When GaBAs2 (space group P-4m2) (-1.2% uniaxial strain along [110]) is calculated with DFT (PBEsol), the vL (polycrystal) is 5.915 km/s, the transverse elastic wave velocity in the polycrystal is 3.538 km/s and the Debye temperature from elastic constants is 446.7 K. We ran PET-OMAD-S (machine-learned potential) on rocksalt ZrC (space group Fm-3m) (at 4 GPa) and found that its vL (polycrystal) is 7.838 km/s, its transverse elastic wave velocity in the polycrystal is 4.583 km/s and its Debye temperature from elastic constants is 652.0 K. Experiment gives ZrC (Fm-3m) at ambient pressure a longitudinal speed of sound of 8.24 km/s (298 K). Experiment gives ZrC (NaCl type, Fm-3m) at ambient pressure a Debye temperature of 617 K (298 K, diffraction, X-ray Debye-Waller factors). When CsCl-type RuGa is calculated with PET-MAD-S 1.6 (machine-learned potential), the vL (polycrystal) is 5.245 km/s, the transverse elastic wave velocity in the polycrystal is 2.703 km/s and the Debye temperature from elastic constants is 378.7 K. We ran DFT (PBE) on Ca4 S3 Te1 (space group Pm-3m) and found that its vL (polycrystal) is 5.519 km/s, its transverse elastic wave velocity in the polycrystal is 3.292 km/s and its Debye temperature from elastic constants is 367.1 K. We ran DFT (PBEsol) on Cu1 Ir3 (space group Pm-3m) and found that its vL (polycrystal) is 5.032 km/s, its transverse elastic wave velocity in the polycrystal is 2.591 km/s and its Debye temperature from elastic constants is 362.2 K. We ran PET-OMAD-S (machine-learned potential) on Hf1 Ir3 (space group Pm-3m) and found that its vL (polycrystal) is 4.780 km/s, its transverse elastic wave velocity in the polycrystal is 2.699 km/s and its Debye temperature from elastic constants is 361.8 K. When Al1 Ga1 Sb2 (space group P-4m2) (-1.2% biaxial strain in the (001) plane) is calculated with DFT (PBEsol), the vL (polycrystal) is 4.422 km/s, the transverse elastic wave velocity in the polycrystal is 2.477 km/s and the Debye temperature from elastic constants is 268.9 K. We ran DFT (PBEsol) on CsCl-type IrAl and found that its vL (polycrystal) is 5.306 km/s, its transverse elastic wave velocity in the polycrystal is 2.717 km/s and its Debye temperature from elastic constants is 381.7 K. We ran PET-OMat-S (machine-learned potential) on B2 MgAu and found that its vL (polycrystal) is 3.490 km/s, its transverse elastic wave velocity in the polycrystal is 1.786 km/s and its Debye temperature from elastic constants is 227.2 K. We ran DFT (PBE) on K2HF (space group P4/mmm) and found that its vL (polycrystal) is 4.486 km/s, its transverse elastic wave velocity in the polycrystal is 2.654 km/s and its Debye temperature from elastic constants is 316.9 K. When rock-salt BaO (space group Fm-3m) (at 6 GPa) is calculated with PET-OMAD-S (machine-learned potential), the vL (polycrystal) is 4.848 km/s, the transverse elastic wave velocity in the polycrystal is 2.516 km/s and the Debye temperature from elastic constants is 311.7 K. As measured, BaO (rock salt, Fm-3m) at ambient pressure has a longitudinal speed of sound of 4.523 km/s (298 K, adiabatic, Hill average of single-crystal constants, ultrasonic pulse), a transverse speed of sound of 2.43 km/s (298 K, adiabatic, Hill average of single-crystal constants, ultrasonic pulse) and a Debye temperature of 291.6 K (298 K, from elastic constants, Hill average of single-crystal constants). We ran PET-OMAD-S (machine-learned potential) on maldonite (Au2Bi) (at 2 GPa) and found that its vL (polycrystal) is 3.212 km/s, its transverse elastic wave velocity in the polycrystal is 1.316 km/s and its Debye temperature from elastic constants is 162.0 K. Measurements on Au2Bi (cubic Laves phase, Fd-3m) at ambient pressure find a Debye temperature of 153 K (single crystal, calorimetric, low-temperature heat capacity). When Ag1 Mg1 Sb1 (space group F-43m) is calculated with PET-OMAD-S (machine-learned potential), the vL (polycrystal) is 3.633 km/s, the transverse elastic wave velocity in the polycrystal is 1.566 km/s and the Debye temperature from elastic constants is 186.4 K. In experiments on Ag1 Mg1 Sb1 (I-4c2), the longitudinal speed of sound is 3.36 km/s and the transverse speed of sound is 1.715 km/s. We ran PET-OMAD-S (machine-learned potential) on cubic antiperovskite Sr3NBi and found that its vL (polycrystal) is 4.259 km/s, its transverse elastic wave velocity in the polycrystal is 2.704 km/s and its Debye temperature from elastic constants is 292.9 K. When Al1 As4 Ga3 (space group R3m) is calculated with DFT (PBEsol), the vL (polycrystal) is 5.086 km/s, the transverse elastic wave velocity in the polycrystal is 2.936 km/s and the Debye temperature from elastic constants is 342.5 K. When half-Heusler MgCuSb is calculated with PET-OMAD-S (machine-learned potential), the vL (polycrystal) is 4.438 km/s, the transverse elastic wave velocity in the polycrystal is 2.485 km/s and the Debye temperature from elastic constants is 306.0 K. We ran DFT (PBEsol) on Al1 Ga3 P4 (space group P-43m) and found that its vL (polycrystal) is 6.437 km/s, its transverse elastic wave velocity in the polycrystal is 3.712 km/s and its Debye temperature from elastic constants is 450.6 K. When Al1 In2 N3 (space group P-3m1) (+2.4% uniaxial strain along [0001]) is calculated with DFT (PBEsol), the vL (polycrystal) is 6.782 km/s, the transverse elastic wave velocity in the polycrystal is 3.911 km/s and the Debye temperature from elastic constants is 575.7 K. We ran PET-OMAD-S (machine-learned potential) on rocksalt ZrN (space group Fm-3m) and found that its vL (polycrystal) is 7.513 km/s, its transverse elastic wave velocity in the polycrystal is 4.251 km/s and its Debye temperature from elastic constants is 618.6 K. In experiments on it, the Debye temperature is 515 K (calorimetric, heat capacity). We ran PET-OMAD-S (machine-learned potential) on half-Heusler ScPtSb (space group F-43m) and found that its vL (polycrystal) is 4.354 km/s, its transverse elastic wave velocity in the polycrystal is 2.360 km/s and its Debye temperature from elastic constants is 284.4 K. When ScPd2Ga (space group Fm-3m) is calculated with PET-OMAD-S (machine-learned potential), the vL (polycrystal) is 4.419 km/s, the transverse elastic wave velocity in the polycrystal is 1.764 km/s and the Debye temperature from elastic constants is 238.2 K. When Al1 B1 N1 P1 (space group P3m1) (-1.5% uniaxial strain along [1-100]) is calculated with DFT (PBEsol), the vL (polycrystal) is 10.46 km/s, the transverse elastic wave velocity in the polycrystal is 6.174 km/s and the Debye temperature from elastic constants is 907.1 K. We ran DFT (PBEsol) on B1 BaS and found that its vL (polycrystal) is 4.281 km/s, its transverse elastic wave velocity in the polycrystal is 2.421 km/s and its Debye temperature from elastic constants is 253.2 K. We ran GFN1-xTB (tight binding) on B1 TiC and found that its vL (polycrystal) is 9.523 km/s, its transverse elastic wave velocity in the polycrystal is 5.262 km/s and its Debye temperature from elastic constants is 815.7 K. Measurements on it find a longitudinal speed of sound of 10.03 km/s (298 K), a transverse speed of sound of 6.1 km/s (ceramic, 96% dense, pulse-echo ultrasonic) and a Debye temperature of 916 K (single crystal).